Computed values

| Formula | Symmetry | System | Theory | Remark | Result | lab value |
|---|---|---|---|---|---|---|
| C54 titanium disilicide | Fddd, No. 70 | ε_biax = +0.75% in the (001) plane | PET-OMAD-S (machine-learned potential) | - | volume 14 Å³/atom | unstrained TiSi2 (Fddd): volume = 14.14 Å³/atom (diffraction) |
| β′-TiNi2Al | - | - | PBEsol | - | formation energy -0.6 eV/atom | - |
| HfSnSSe3 | P3m1, No. 156 | ε_biax = -1.5% in the (0001) plane | LDA | - | computed smallest direct gap 0.722 eV | - |
| AuSn | P3m1, No. 156 | - | PBE | - | volume 25 Å³/atom | AuSn (P63/mmc): volume = 22.35 Å³/atom (diffraction) |
| MgCd2S3 | I-4m2, No. 119 | - | PBE | - | volume 25 Å³/atom | - |
| YScGaN3 | Pmmm, No. 47 | - | PET-MAD-S 1.6+D3(BJ) (machine-learned potential) | without LO-TO splitting | highest zone-center phonon 687 cm-1 | - |
| BaNi2P2O8 | R-3, No. 148 | - | PBEsol | - | computed band gap 1.5 eV | - |
| AgCrP2Se6 | - | sheet | WC | - | magnetic moment 0.3 μB/atom | - |